Relaxed structures from a DFT study of Cd on As's site in As2Te3 (C2/m)

They can include metastable forms and reference structures, such as a clean host or a free molecule. Learned potentials proposed many of the starting structures, and made any amorphous part.

A periodic cell (39 As, 1 Cd and 60 Te atoms, charge +1), relaxed in r2SCAN+rVV10:
100
Lattice="-14.6132 0 -0.0479 -6.4507 10.0542 -9.9761 -6.4507 -10.0542 -9.9761" pbc="T T T"
Te -14.741 0.005 -19.592
As -17.325 0.017 -18.539
Te -19.888 0.011 -17.151
Te -12.647 -2.028 -17.149
Te -12.648 2.047 -17.148
Te -23.733 0.004 -16.753
Te -16.39 -2.03 -16.651
Te -16.388 2.031 -16.655
As -11.611 -4.046 -15.696
As -11.612 4.072 -15.706
As -18.822 -1.996 -15.614
As -11.522 0.011 -15.613
As -18.821 2.021 -15.615
As -22.368 -2.056 -14.545
As -22.353 2.027 -14.542
As -15.066 -4.037 -14.393
As -15.029 -0.01 -14.381
As -15.043 4.019 -14.377
Te -10.26 -2.113 -13.607
Te -10.251 2.115 -13.6
Te -17.507 -3.997 -13.371
Te -17.489 0.003 -13.41
Te -17.491 4.008 -13.382
Te -10.157 -5.998 -13.267
Te -10.146 5.995 -13.256
Te -21.364 -0.011 -13.063
Te -21.281 -3.993 -12.964
Te -21.259 3.964 -12.959
Te -13.99 -6.026 -12.858
Te -13.982 -2.018 -12.869
Te -13.974 1.997 -12.863
Te -13.986 6.023 -12.839
Cd -9.824 -0.003 -11.759
As -9.377 -4.136 -11.474
As -9.383 4.124 -11.476
As -16.595 -6.013 -11.418
As -16.616 -2.011 -11.439
As -16.609 1.993 -11.439
As -16.597 5.999 -11.416
As -9.262 -8.089 -11.332
As -9.254 8.07 -11.321
Te -19.153 -5.978 -10.388
Te -19.168 -1.956 -10.395
Te -19.159 1.972 -10.393
Te -19.153 5.977 -10.375
Te -11.814 -8.03 -10.297
Te -11.855 -3.995 -10.332
Te -11.85 4.002 -10.333
Te -11.806 8.024 -10.292
Te -12.177 0.009 -10.15
Te -15.647 -8.02 -9.691
Te -8.319 -5.951 -9.67
Te -15.646 -3.991 -9.69
Te -15.716 0.002 -9.652
Te -15.639 3.995 -9.698
Te -8.317 5.96 -9.661
Te -15.647 8.023 -9.689
Te -8.352 -1.467 -9.567
Te -8.347 1.431 -9.577
As -18.225 0.012 -8.657
As -18.209 -8.014 -8.65
As -10.852 -5.982 -8.555
As -18.199 -3.986 -8.645
As -18.193 4.005 -8.644
As -18.207 8.041 -8.647
As -10.976 -1.896 -8.55
As -10.962 1.905 -8.545
As -10.851 6.012 -8.548
Te -6.229 -3.918 -7.227
Te -6.214 3.932 -7.229
Te -13.443 -6.006 -7.134
Te -13.512 -2.038 -7.077
Te -13.499 2.059 -7.082
Te -13.439 6.027 -7.137
Te -6.25 0.011 -7.013
Te -17.314 -5.974 -6.759
Te -17.315 5.983 -6.749
Te -9.928 -3.985 -6.643
Te -17.294 -2.016 -6.609
Te -10.12 0 -6.556
Te -17.286 2.009 -6.616
Te -9.917 3.991 -6.628
As -12.354 -4.028 -5.591
As -5.15 -2.004 -5.628
As -5.136 2.026 -5.628
As -12.349 4.049 -5.592
As -12.53 0.01 -5.525
As -15.862 -4.031 -4.425
As -15.907 -0.021 -4.394
As -8.616 2.012 -4.362
As -15.882 3.99 -4.439
As -8.606 -2.026 -4.35
Te -11.059 -2.013 -3.36
Te -11.062 2.03 -3.357
Te -3.722 -0.002 -3.29
Te -14.808 -2.039 -2.904
Te -14.818 2.014 -2.907
Te -7.542 -0.002 -2.84
As -10.147 -0.008 -1.425
Te -12.713 0 -0.393

A periodic cell (19 As, 1 Cd and 30 Te atoms, charge +3), relaxed in r2SCAN+rVV10:
50
Lattice="-0.8559 0 9.9521 7.3066 -10.0542 0.0239 7.3066 10.0542 0.0239" pbc="T T T"
Te 5.348 -6.064 0.382
Te 5.652 2.256 0.442
Te 5.441 6.197 0.357
Te 12.743 -0.054 0.481
As 1.811 -2.049 0.688
Te 4.405 -1.922 0.745
As 10.164 -3.852 1.36
As 9.889 -0.034 1.434
As 3.127 2.324 1.521
As 10.158 3.81 1.463
Te 7.419 -0.067 2.607
Te 7.507 -4.066 2.701
Te 7.527 4.169 2.94
Te 7.841 -8.082 2.987
Te 8.097 8.025 3.055
Te 10.852 -1.977 3.438
Te 10.793 2.014 3.362
Te 3.769 4.122 3.377
Te 4.174 0.084 3.542
Te 4.051 -4.139 3.586
As 8.37 -2.066 4.213
As 8.324 2.054 4.26
As 8.649 -5.943 4.421
As 1.743 0.236 4.588
As 8.929 5.944 4.633
As 5.091 -5.725 5.548
As 5.01 1.78 5.534
As 5.168 -2.062 5.686
As 5.386 6.089 5.725
As 12.795 0.071 5.8
Te 10.286 0.065 6.489
Te 10.181 -3.987 6.594
Te 2.699 -2.029 6.637
Te 2.606 2.018 6.684
Te 10.028 3.965 6.713
Te 6.235 -0.027 7.109
Te 6.336 4.015 7.143
Te 6.129 -4.004 7.286
Te 6.392 8.077 7.267
Te 6.331 -7.949 7.352
As 10.992 -1.967 8.473
As 3.313 -4.117 8.556
As 11.049 1.984 8.6
As 3.82 4.203 8.63
Cd 3.813 0.126 8.693
Te 7.887 5.646 9.201
Te 8.382 -2.006 9.493
Te -0.059 0.392 9.593
Te 8.386 1.992 9.622
Te 8.503 -5.999 9.692

A periodic cell (19 As, 1 Cd and 30 Te atoms, charge +3), relaxed in r2SCAN+rVV10:
50
Lattice="-0.8559 0 9.9521 7.3066 -10.0542 0.0239 7.3066 10.0542 0.0239" pbc="T T T"
Te 5.301 -6.083 0.388
Te 5.327 6.125 0.396
Te 12.756 0.024 0.471
Te 5.681 2.33 0.742
Te 5.685 -2.393 0.804
As 10.062 -3.85 1.382
As 10.037 3.895 1.355
As 10.261 0.027 1.518
As 2.984 2.064 1.549
As 2.99 -2.071 1.567
Te 7.31 -3.815 2.735
Te 7.221 3.771 2.651
Te 7.613 -8.004 2.824
Te 7.458 -0.016 2.762
Te 7.62 8.053 2.823
Te 3.746 0.001 3.396
Te 3.694 -4.055 3.452
Te 10.979 -2.012 3.46
Te 10.922 2.051 3.454
Te 3.775 4.067 3.539
As 8.397 1.955 4.236
As 8.459 -1.942 4.27
As 1.268 0.028 4.285
As 8.667 -6.294 4.574
As 8.664 6.372 4.605
As 4.929 2.258 5.423
As 4.985 -2.175 5.476
As 5.237 -6.075 5.711
As 12.583 0.008 5.746
As 5.198 6.097 5.709
Te 2.395 2.12 6.439
Te 2.437 -2.046 6.451
Te 10.094 0.012 6.606
Te 10.043 -3.971 6.748
Te 10.071 4.001 6.713
Te 5.985 -0.043 6.887
Te 6.169 4.014 7.034
Te 6.175 -3.999 7.063
Te 6.267 -8.054 7.242
Te 6.257 8.079 7.239
As 3.494 -4.259 8.574
As 10.931 -1.903 8.614
As 10.944 1.933 8.622
As 3.509 4.3 8.601
Cd 4.228 -0.077 8.96
Te 8.397 -1.905 9.641
Te 1.554 0.059 9.605
Te 8.4 1.903 9.608
Te 8.365 -5.962 9.723
Te 8.337 5.993 9.669

A periodic cell (39 As, 1 Cd and 60 Te atoms, charge +3), relaxed in r2SCAN+rVV10:
100
Lattice="-14.6132 0 -0.0479 -6.4507 10.0542 -9.9761 -6.4507 -10.0542 -9.9761" pbc="T T T"
Te -14.818 0.01 -19.569
As -17.373 0.023 -18.492
Te -19.956 0.013 -17.074
Te -12.616 -2.012 -17.047
Te -12.617 2.046 -17.049
Te -23.704 0.004 -16.764
Te -16.428 -1.974 -16.606
Te -16.438 1.993 -16.615
As -18.861 -1.986 -15.564
As -11.518 0.019 -15.646
As -18.88 2.029 -15.581
As -11.394 -3.737 -15.378
As -11.383 3.778 -15.403
As -22.489 -2.185 -14.651
As -22.506 2.194 -14.673
As -15.031 -4.019 -14.334
As -14.993 0.002 -14.336
As -15.026 4.016 -14.315
Te -10.333 -2.024 -13.555
Te -10.352 2.051 -13.559
Te -17.48 -3.973 -13.337
Te -17.449 0.005 -13.341
Te -17.489 3.986 -13.347
Te -10.219 -6.003 -13.232
Te -10.206 6.022 -13.222
Te -21.471 -0.015 -13.059
Te -21.321 -4.04 -13.029
Te -21.319 4.026 -13.024
Te -14.005 -6.024 -12.835
Te -13.936 -1.995 -12.809
Te -13.943 2.002 -12.8
Te -14.02 6.031 -12.817
As -9.343 -8.123 -11.37
As -16.612 -6.036 -11.426
As -9.325 -4.236 -11.354
As -16.547 -2.002 -11.438
As -16.555 1.996 -11.423
As -16.628 6.023 -11.414
As -9.319 4.244 -11.34
As -9.334 8.114 -11.348
Cd -8.733 0.015 -11.044
Te -19.178 -6.012 -10.412
Te -19.106 -1.978 -10.43
Te -19.116 1.981 -10.421
Te -19.194 6.011 -10.394
Te -11.889 -8.057 -10.297
Te -11.387 0.032 -10.306
Te -11.883 8.052 -10.283
Te -11.811 -3.992 -10.231
Te -11.81 4.019 -10.223
Te -15.663 -8.047 -9.71
Te -15.694 -4.022 -9.65
Te -15.668 8.043 -9.706
Te -8.367 -6.101 -9.649
Te -15.602 0.01 -9.637
Te -15.7 4.029 -9.646
Te -8.359 6.107 -9.642
Te -8.058 -2.271 -9.207
Te -8.061 2.299 -9.216
As -18.206 -8.046 -8.671
As -18.255 -3.95 -8.734
As -18.264 3.967 -8.71
As -18.22 8.056 -8.663
As -10.939 -6.09 -8.554
As -18.121 0.013 -8.628
As -10.934 6.123 -8.526
As -10.766 -2.078 -8.371
As -10.775 2.115 -8.377
Te -6.463 -3.798 -7.332
Te -6.457 3.787 -7.326
Te -6.287 0 -7.192
Te -13.502 -6.042 -7.142
Te -13.433 -1.986 -7.129
Te -13.425 2.02 -7.125
Te -13.483 6.074 -7.113
Te -17.367 2.015 -6.654
Te -17.239 6.03 -6.663
Te -17.199 -6.02 -6.643
Te -17.377 -2.018 -6.645
Te -10.043 -4.092 -6.515
Te -9.956 0.006 -6.486
Te -10.015 4.108 -6.492
As -5.269 -1.973 -5.732
As -5.251 1.974 -5.727
As -12.5 -4.024 -5.564
As -12.42 0.014 -5.54
As -12.472 4.047 -5.547
As -15.938 -3.96 -4.406
As -8.684 -2.034 -4.391
As -15.994 -0.011 -4.417
As -8.668 2.027 -4.385
As -15.953 3.954 -4.415
Te -11.125 -2.029 -3.359
Te -11.109 2.043 -3.353
Te -3.831 -0.001 -3.345
Te -14.888 -1.966 -2.882
Te -7.616 -0.009 -2.887
Te -14.89 1.971 -2.898
As -10.164 -0.009 -1.462
Te -12.727 0.015 -0.363

A periodic cell (19 As, 1 Cd and 30 Te atoms, charge +3), relaxed in HSE06:
50
Lattice="-0.8559 0 9.9521 7.3066 -10.0542 0.0239 7.3066 10.0542 0.0239" pbc="T T T"
Te 5.285 -6.123 0.339
Te 5.286 6.126 0.336
Te 12.74 0 0.395
Te 5.719 -2.467 0.786
Te 5.722 2.477 0.796
As 10.079 -3.853 1.375
As 10.077 3.856 1.376
As 3.032 -2.06 1.525
As 10.278 0.001 1.469
As 3.031 2.074 1.53
Te 7.294 -3.721 2.702
Te 7.297 3.727 2.717
Te 7.691 -8.051 2.781
Te 7.533 0.004 2.778
Te 7.689 8.05 2.779
Te 11.007 -2.01 3.387
Te 3.786 0 3.364
Te 11.012 2.006 3.386
Te 3.716 -4.068 3.494
Te 3.705 4.066 3.491
As 1.323 -0.003 4.239
As 8.527 -1.91 4.253
As 8.532 1.91 4.26
As 8.677 -6.372 4.608
As 8.682 6.367 4.596
As 4.936 -2.189 5.443
As 4.94 2.182 5.444
As 5.139 -6.058 5.645
As 5.145 6.064 5.648
As 12.541 0.003 5.698
Te 2.418 -2.054 6.415
Te 2.426 2.045 6.418
Te 10.061 -0.002 6.562
Te 10.012 -3.992 6.715
Te 10.01 3.989 6.716
Te 5.963 0.001 6.855
Te 6.132 -4.015 6.987
Te 6.134 4.017 6.984
Te 6.227 -8.051 7.142
Te 6.232 8.054 7.142
As 3.46 -4.313 8.556
As 10.93 -1.913 8.581
As 10.927 1.915 8.582
As 3.463 4.311 8.555
Cd 4.539 0.009 9.192
Te 8.432 -1.917 9.611
Te 1.784 -0.008 9.563
Te 8.429 1.915 9.615
Te 8.376 -5.98 9.711
Te 8.374 5.977 9.713

A periodic cell (19 As, 1 Cd and 30 Te atoms, charge +1), relaxed in HSE06:
50
Lattice="-0.8559 0 9.9521 7.3066 -10.0542 0.0239 7.3066 10.0542 0.0239" pbc="T T T"
Te 5.299 -6.112 0.361
Te 5.312 6.153 0.435
Te 12.669 0.02 0.479
Te 5.619 -2.318 0.641
Te 5.629 2.324 0.581
As 10.073 -3.792 1.331
As 3.076 1.961 1.397
As 10.169 0.078 1.466
As 10.036 3.976 1.473
As 3.001 -2.106 1.572
Te 7.178 -3.67 2.477
Te 7.364 0.191 2.593
Te 7.7 -8.108 2.93
Te 7.511 4.124 2.851
Te 7.632 7.995 2.886
Te 3.826 -0.067 3.393
Te 10.875 1.964 3.428
Te 3.69 -4.154 3.474
Te 10.714 -2.021 3.454
Te 3.903 4.022 3.506
As 8.193 -1.821 4.087
As 8.368 2.053 4.215
As 1.385 -0.102 4.334
As 8.834 -6.41 4.593
As 8.635 6.161 4.554
As 5.069 2.244 5.334
As 4.979 -2.183 5.522
As 5.226 -6.11 5.718
As 5.203 6.069 5.685
As 12.66 0.003 5.793
Te 2.617 2.055 6.39
Te 2.539 -2.098 6.469
Te 10.167 -0.032 6.594
Te 10.101 -3.978 6.722
Te 10.064 3.936 6.691
Te 6.054 -0.112 6.839
Te 6.226 4.023 6.979
Te 6.164 -4.072 7.068
Te 6.298 -8.059 7.249
Te 6.297 8.048 7.228
As 3.486 -4.319 8.557
As 10.929 -1.913 8.559
As 3.608 4.264 8.648
As 10.89 1.922 8.653
Cd 4.27 0.193 8.852
Te 8.413 -1.947 9.556
Te 1.596 -0.112 9.625
Te 8.372 1.957 9.634
Te 8.462 -6.076 9.661
Te 8.369 5.978 9.721

A periodic cell (19 As, 1 Cd and 30 Te atoms, charge -1), relaxed in HSE06:
50
Lattice="-0.8559 0 9.9521 7.3066 -10.0542 0.0239 7.3066 10.0542 0.0239" pbc="T T T"
Te 5.38 -6.095 0.353
Te 5.464 -2.16 0.392
Te 5.463 2.163 0.396
Te 5.378 6.097 0.358
Te 12.656 0.001 0.464
As 2.933 -2.024 1.41
As 10.143 0.003 1.408
As 2.933 2.025 1.41
As 10.159 3.96 1.449
As 10.156 -3.957 1.454
Te 7.392 0.002 2.612
Te 7.535 -4.105 2.78
Te 7.537 4.106 2.781
Te 7.66 -8.027 2.959
Te 7.661 8.025 2.958
Te 3.801 -4.116 3.413
Te 10.845 -1.969 3.403
Te 3.85 -0.001 3.379
Te 10.849 1.968 3.401
Te 3.798 4.116 3.413
As 8.358 -1.99 4.145
As 8.362 1.992 4.144
As 8.711 -6.071 4.432
As 1.429 -0.001 4.362
As 8.713 6.069 4.433
As 5.065 -2.081 5.488
As 5.064 2.087 5.488
As 5.239 -6.059 5.76
As 5.24 6.061 5.763
As 12.684 -0.001 5.883
Te 2.674 -2.081 6.51
Te 2.672 2.082 6.51
Te 10.198 -0.001 6.598
Te 10.106 -3.946 6.661
Te 10.107 3.945 6.66
Te 6.087 0.002 6.89
Te 6.214 -3.987 7.094
Te 6.214 3.986 7.096
Te 6.297 -8.022 7.32
Te 6.299 8.021 7.322
As 3.624 -4.116 8.621
As 10.89 -1.975 8.613
Cd 3.744 0.003 8.626
As 10.891 1.974 8.61
As 3.623 4.12 8.627
Te 8.376 -2.016 9.617
Te 8.376 2.015 9.615
Te 8.418 -6.041 9.678
Te 8.42 6.04 9.674
Te 1.063 -0.001 9.825

A periodic cell (19 As, 1 Cd and 30 Te atoms, net moment 1 μB), relaxed in HSE06:
50
Lattice="-0.8559 0 9.9521 7.3066 -10.0542 0.0239 7.3066 10.0542 0.0239" pbc="T T T"
Te 5.36 -6.107 0.348
Te 5.386 6.138 0.392
Te 5.532 -2.318 0.516
Te 12.68 0.022 0.47
Te 5.541 2.226 0.469
As 10.088 -3.892 1.438
As 2.948 -2.087 1.435
As 2.975 2.015 1.392
As 10.19 0.033 1.462
As 10.059 3.957 1.461
Te 7.402 0.045 2.604
Te 7.493 -4.004 2.728
Te 7.539 4.09 2.782
Te 7.683 -8.045 2.9
Te 7.648 8.015 2.896
Te 3.856 -0.022 3.337
Te 3.752 -4.096 3.381
Te 10.847 1.984 3.429
Te 3.851 4.077 3.442
Te 10.824 -1.982 3.453
As 8.31 -1.954 4.144
As 8.34 2.001 4.167
As 1.418 -0.041 4.301
As 8.79 -6.253 4.507
As 8.709 6.17 4.501
As 4.98 -2.092 5.448
As 4.993 2.163 5.408
As 5.232 6.068 5.742
As 5.253 -6.073 5.753
As 12.682 0.009 5.835
Te 2.562 -2.073 6.435
Te 2.554 2.114 6.426
Te 10.204 -0.007 6.594
Te 10.116 -3.96 6.7
Te 10.11 3.954 6.666
Te 5.926 -0.015 6.892
Te 6.205 3.972 7.031
Te 6.171 -3.984 7.065
Te 6.303 -8.029 7.298
Te 6.302 8.046 7.285
As 3.61 -4.198 8.632
As 10.91 -1.957 8.596
As 10.889 1.965 8.62
As 3.661 4.207 8.695
Cd 3.987 -0.027 8.881
Te 8.402 -1.99 9.626
Te 8.376 1.963 9.619
Te 8.446 -6.007 9.685
Te 1.255 -0.003 9.694
Te 8.395 6.001 9.678

A periodic cell (19 As, 1 Cd and 30 Te atoms, charge +3), relaxed in DD-RSH-CAM:
50
Lattice="-0.8559 0 9.9521 7.3066 -10.0542 0.0239 7.3066 10.0542 0.0239" pbc="T T T"
Te 5.307 -6.114 0.34
Te 5.311 6.112 0.338
Te 12.753 0.001 0.406
Te 5.716 -2.494 0.796
Te 5.719 2.506 0.807
As 10.076 -3.872 1.377
As 10.072 3.875 1.38
As 3.005 -2.064 1.51
As 10.272 0.001 1.476
As 3.003 2.074 1.515
Te 7.323 -3.755 2.729
Te 7.326 3.766 2.746
Te 7.663 -8.041 2.776
Te 7.53 0.003 2.772
Te 7.663 8.04 2.773
Te 11.021 -2.026 3.393
Te 3.799 0 3.355
Te 11.027 2.023 3.394
Te 3.738 -4.054 3.478
Te 3.73 4.054 3.476
As 1.328 -0.003 4.247
As 8.534 -1.914 4.274
As 8.54 1.914 4.278
As 8.677 -6.354 4.584
As 8.68 6.347 4.573
As 4.928 -2.177 5.443
As 4.932 2.171 5.44
As 5.145 -6.054 5.633
As 5.151 6.06 5.634
As 12.55 0.004 5.69
Te 2.387 -2.06 6.426
Te 2.395 2.052 6.427
Te 10.06 -0.003 6.556
Te 10.012 -3.996 6.706
Te 10.01 3.994 6.709
Te 5.994 0.001 6.835
Te 6.131 -4.003 7.002
Te 6.133 4.005 6.997
Te 6.228 -8.044 7.149
Te 6.232 8.048 7.149
As 3.476 -4.292 8.554
As 10.938 -1.927 8.588
As 10.935 1.928 8.586
As 3.479 4.29 8.551
Cd 4.555 0.01 9.194
Te 1.744 -0.008 9.537
Te 8.414 -1.91 9.629
Te 8.413 1.909 9.633
Te 8.35 -5.981 9.697
Te 8.347 5.977 9.698

A periodic cell (19 As, 1 Cd and 30 Te atoms, charge +1), relaxed in DD-RSH-CAM:
50
Lattice="-0.8559 0 9.9521 7.3066 -10.0542 0.0239 7.3066 10.0542 0.0239" pbc="T T T"
Te 5.314 -6.094 0.335
Te 5.335 6.126 0.411
Te 12.699 0.026 0.472
Te 5.635 2.319 0.588
Te 5.625 -2.378 0.667
As 10.081 -3.864 1.363
As 3.06 1.98 1.419
As 10.054 3.957 1.441
As 2.949 -2.098 1.526
As 10.182 0.041 1.469
Te 7.238 -3.74 2.549
Te 7.398 0.162 2.62
Te 7.508 4.111 2.841
Te 7.611 8.002 2.837
Te 7.682 -8.07 2.902
Te 3.822 -0.047 3.378
Te 10.924 1.995 3.419
Te 3.692 -4.121 3.461
Te 10.796 -2.016 3.464
Te 3.91 4.033 3.469
As 8.269 -1.854 4.126
As 8.419 2.047 4.232
As 1.365 -0.082 4.317
As 8.601 6.148 4.507
As 8.831 -6.354 4.565
As 5.053 2.179 5.413
As 4.939 -2.168 5.465
As 5.224 -6.088 5.705
As 5.214 6.048 5.69
As 12.652 0.009 5.8
Te 2.543 2.078 6.421
Te 2.513 -2.064 6.479
Te 10.15 -0.019 6.582
Te 10.095 -3.977 6.709
Te 10.054 3.955 6.679
Te 6.07 -0.072 6.821
Te 6.207 3.993 7.049
Te 6.146 -4.024 7.065
Te 6.275 -8.033 7.275
Te 6.292 8.046 7.252
As 3.491 -4.257 8.532
As 10.952 -1.93 8.588
As 10.887 1.94 8.625
As 3.601 4.232 8.617
Cd 4.307 0.095 8.925
Te 8.414 -1.96 9.597
Te 1.558 -0.077 9.599
Te 8.351 1.942 9.638
Te 8.426 -6.047 9.664
Te 8.335 5.99 9.692

A periodic cell (19 As, 1 Cd and 30 Te atoms, charge -1), relaxed in DD-RSH-CAM:
50
Lattice="-0.8559 0 9.9521 7.3066 -10.0542 0.0239 7.3066 10.0542 0.0239" pbc="T T T"
Te 5.394 -6.1 0.36
Te 5.482 -2.165 0.409
Te 5.481 2.168 0.413
Te 5.392 6.103 0.365
Te 12.666 0.002 0.476
As 2.921 -2.03 1.417
As 10.126 0.002 1.414
As 2.921 2.031 1.418
As 10.147 3.958 1.447
As 10.144 -3.956 1.451
Te 7.384 0.002 2.605
Te 7.525 -4.113 2.773
Te 7.527 4.114 2.775
Te 7.66 -8.023 2.958
Te 7.661 8.021 2.957
Te 3.816 -4.113 3.416
Te 10.848 -1.97 3.413
Te 3.867 -0.001 3.381
Te 10.853 1.97 3.41
Te 3.813 4.113 3.416
As 8.347 -1.994 4.154
As 8.352 1.996 4.153
As 1.434 -0.001 4.379
As 8.716 -6.073 4.455
As 8.719 6.071 4.455
As 5.055 -2.076 5.467
As 5.054 2.082 5.467
As 5.238 -6.05 5.743
As 5.239 6.052 5.746
As 12.696 -0.002 5.875
Te 2.651 -2.077 6.512
Te 2.649 2.078 6.511
Te 10.195 -0.002 6.587
Te 10.097 -3.949 6.658
Te 10.098 3.948 6.657
Te 6.11 0.002 6.875
Te 6.215 -3.979 7.097
Te 6.214 3.978 7.1
Te 6.305 -8.017 7.323
Te 6.307 8.015 7.325
As 3.639 -4.119 8.615
As 10.904 -1.97 8.611
Cd 3.754 0.003 8.625
As 10.905 1.969 8.608
As 3.638 4.123 8.621
Te 8.364 -2.014 9.607
Te 8.364 2.013 9.607
Te 8.407 -6.038 9.667
Te 8.409 6.036 9.662
Te 1.048 -0.001 9.82

A periodic cell (19 As, 1 Cd and 30 Te atoms, net moment 1 μB), relaxed in DD-RSH-CAM:
50
Lattice="-0.8559 0 9.9521 7.3066 -10.0542 0.0239 7.3066 10.0542 0.0239" pbc="T T T"
Te 5.405 -6.11 0.343
Te 5.406 6.121 0.342
Te 5.474 -2.144 0.427
Te 12.653 0.01 0.449
Te 5.457 2.157 0.432
As 10.112 0.007 1.356
As 10.141 3.962 1.407
As 10.146 -3.955 1.454
As 2.891 -2.047 1.485
As 2.854 2.022 1.469
Te 7.371 -0.014 2.597
Te 7.516 4.08 2.73
Te 7.556 -4.086 2.773
Te 7.674 -8.011 2.999
Te 7.681 8.014 2.963
Te 3.781 -4.115 3.349
Te 10.86 -1.936 3.389
Te 3.861 -0.009 3.386
Te 10.839 1.961 3.39
Te 3.817 4.106 3.394
As 8.332 1.983 4.136
As 8.362 -1.974 4.168
As 1.459 -0.004 4.447
As 8.696 6.02 4.42
As 8.727 -6.033 4.462
As 5.097 -2.046 5.539
As 5.076 2.061 5.525
As 5.24 6.029 5.733
As 5.322 -6.043 5.773
As 12.721 0.003 5.81
Te 2.651 -2.091 6.513
Te 10.218 0.017 6.532
Te 2.635 2.081 6.512
Te 10.096 -3.94 6.637
Te 10.161 3.953 6.617
Te 6.065 0 6.993
Te 6.257 -3.961 7.144
Te 6.226 3.982 7.114
Te 6.343 -8.043 7.312
Te 6.317 8.022 7.272
As 10.909 -1.975 8.572
As 10.909 1.969 8.563
As 3.673 -4.108 8.657
Cd 3.59 -0.006 8.655
As 3.658 4.115 8.676
Te 8.371 2.015 9.537
Te 8.375 -2.029 9.575
Te 8.413 -6.033 9.698
Te 8.422 6.042 9.658
Te 0.935 0.002 9.876

A periodic cell (19 As, 1 Cd and 30 Te atoms, charge +1), relaxed in r2SCAN+rVV10:
50
Lattice="-0.8559 0 9.9521 7.3066 -10.0542 0.0239 7.3066 10.0542 0.0239" pbc="T T T"
Te 5.324 -6.115 0.372
Te 5.329 6.153 0.434
Te 12.698 0.025 0.496
Te 5.62 -2.318 0.607
Te 5.63 2.291 0.554
As 10.046 -3.799 1.331
As 3.047 1.967 1.393
As 2.977 -2.097 1.538
As 10.157 0.068 1.464
As 10.026 3.974 1.468
Te 7.206 -3.768 2.516
Te 7.35 0.155 2.599
Te 7.673 -8.071 2.91
Te 7.491 4.125 2.857
Te 7.61 8.004 2.893
Te 3.837 -0.062 3.383
Te 10.882 1.973 3.431
Te 3.7 -4.134 3.464
Te 10.734 -2.032 3.467
Te 3.916 4.029 3.506
As 8.194 -1.879 4.108
As 8.354 2.041 4.225
As 1.379 -0.08 4.346
As 8.798 -6.348 4.573
As 8.634 6.164 4.56
As 5.071 2.242 5.36
As 4.997 -2.169 5.519
As 5.261 -6.11 5.723
As 5.219 6.071 5.695
As 12.682 0.004 5.794
Te 2.584 2.065 6.414
Te 2.535 -2.076 6.488
Te 10.166 -0.034 6.573
Te 10.092 -3.97 6.709
Te 10.074 3.931 6.675
Te 6.121 -0.116 6.87
Te 6.229 4.016 7.024
Te 6.187 -4.062 7.085
Te 6.325 -8.066 7.286
Te 6.319 8.059 7.265
As 3.511 -4.286 8.557
As 10.943 -1.91 8.564
As 10.903 1.931 8.637
As 3.612 4.252 8.64
Cd 4.251 0.152 8.828
Te 8.386 -1.94 9.534
Te 8.425 -6.064 9.649
Te 1.546 -0.086 9.586
Te 8.352 1.947 9.603
Te 8.346 5.977 9.685

A periodic cell (20 As and 30 Te atoms), relaxed in HSE06:
50
Lattice="-0.8559 0 9.9521 7.3066 -10.0542 0.0239 7.3066 10.0542 0.0239" pbc="T T T"
Te 5.411 -2.002 0.297
Te 5.386 2.059 0.307
Te 5.338 6.056 0.338
Te 5.416 -6.008 0.35
Te 12.691 0.032 0.413
As 2.88 -2.071 1.367
As 10.162 0.048 1.408
As 2.915 2.002 1.445
As 10.234 4.019 1.391
As 10.046 -3.959 1.52
Te 7.454 0.064 2.613
Te 7.504 4.081 2.665
Te 7.563 -4.016 2.839
Te 7.596 8.032 2.762
Te 7.642 -8.059 2.946
Te 3.707 -4.04 3.307
Te 3.784 -0.028 3.348
Te 10.883 -1.926 3.426
Te 10.887 2.054 3.391
Te 3.803 4.067 3.363
As 8.402 2.044 4.132
As 8.4 -1.918 4.179
As 8.561 6.024 4.21
As 1.357 -0.051 4.282
As 8.789 -6.218 4.522
As 5.018 2.066 5.613
As 5.186 -1.97 5.723
As 5.149 6.078 5.719
As 5.351 -6.006 5.794
As 12.642 0.012 5.83
Te 2.55 2.05 6.5
Te 2.749 -2.03 6.59
Te 10.177 0.056 6.615
Te 10.184 4.019 6.605
Te 10.016 -3.938 6.66
Te 6.153 0.12 7.092
Te 6.114 4.024 7.098
Te 6.264 -3.958 7.238
Te 6.261 8.026 7.244
Te 6.323 -8.021 7.293
As 3.565 -4.051 8.485
As 10.909 2.008 8.583
As 3.477 4.188 8.597
As 10.895 -1.961 8.662
As 3.631 -0.021 8.702
Te 8.408 2.035 9.584
Te 8.397 6.032 9.601
Te 8.371 -1.958 9.65
Te 1.103 0.02 9.688
Te 8.325 -5.983 9.757
